Simulation summary

As measured, Sb4S3Se3 (alloy, Pnma) has a band gap of 1.33 eV (nanostructure, optical absorption). Sb₄S₃Se₃ (No. 10) was studied in r2SCAN+D3(BJ), where its calculated smallest direct gap equals 0.320 eV.
Within HSE06@PBE, Mg3Zn5O8 (P3m1) (+3% uniaxial strain along [1-100], other dimensions held) is found to have a calculated smallest direct gap of 2.808 eV.